First-principles data

formula & symmetry & system & functional & remark & result & measured \\
\hline
thenardite (Na2SO4) & Fddd & Cd substituting for Na, 1 in 8 & DFT-PBEsol & - & energy of substitution 3.84 eV & - \\
AlN & F-43m & - & DFT (LDA) & - & directionally averaged hole effective mass (harmonic mean) 0.657 m0 & - \\
InGaSSe & Cm & sheet, 1 layer & PET-MAD-S 1.6+D3(BJ) (machine-learned potential) & - & cleaving energy 0.29 J m⁻² & - \\
Sn2GeSeTe2 & P3m1 & (11-20) surface, 8.5 Å film & revPBE & doubtful: it includes the strain energy of another functional's geometry & surface energy σ 0.08 J m⁻² & - \\
La$_4$S$_5$O(0 1 0) & Cm & 6.4 Å slab & PBE+D3(BJ) & - & theoretical min. direct gap 2.068 eV & - \\
Li$_4$Cl$_3$Br(0 1 0) & C2/m & 9.1 Å slab & PET-OMat-S (machine-learned potential) & - & surface energy σ 0.28 J m⁻² & - \\
alpha-cristobalite SiO$_2$ & P4$_1$2$_1$2 & - & DFT-r2SCAN & - & theoretical energy gap 6.07 eV & SiO2 (phase not stated): band gap = 9.0 eV (indirect) \\
Cd2SSe & P3m1 & (11-20) surface, 6.3 Å film & DFT-PBEsol & - & theoretical energy gap 1.88 eV & - \\
monoclinic ordered In$_{0.25}$Ga$_{0.25}$Al$_{0.5}$P & Cm & (010) face, 7.9-Å-thick slab & DFT-PBEsol & - & theoretical min. direct gap 1.579 eV & - \\
wolframite-type ScNbO4 & P2/c & (001) surface, 5.1 Å film & DFT-PBEsol & - & VBM depth below vacuum 6.90 eV & - \\
orthorhombic NiSi(1 0 0) & Pnma & 7.8 Å slab & DFT-PBE & - & electronic DOS in a window of about ±0.2 eV centered on the Fermi energy 0.564 states/eV per atom & - \\
ZnTe & I$\bar{4}$m2 & Cl on the Te site (ClTe), 25% Cl doping, +1.2% biaxial strain in the (001) plane & DFT-PBEsol & doubtful & total spin magnetic moment of the cell 0.000 Bohr magnetons; maximum atom-resolved spin moment 0.000 Bohr magnetons & - \\
CaAl$_2$C$_2$ & P2/m & - & DFT-PBE & - & electronic DOS in a window of about ±0.2 eV centered on the Fermi energy 0.275 states/eV per atom & - \\
AlAs & - & neutral antisite As on the Al sublattice (AsAl), supercell size: 32 atoms & DFT-PBEsol & - & theoretical occupied-unoccupied gap 0.369 eV & - \\
TaRuN & P4/nmm & - & PET-OMat-S (machine-learned potential) & - & E$_f$ -0.64 eV/atom & - \\
ε-GaSe & - & isolated sheet, layer count 2 & PBEsol+D3(BJ) & - & VBM depth below vacuum 5.25 eV & GaSe (P-6m2): ionisation energy = 5.4 eV (ultraviolet photoemission in ultrahigh vacuum) \\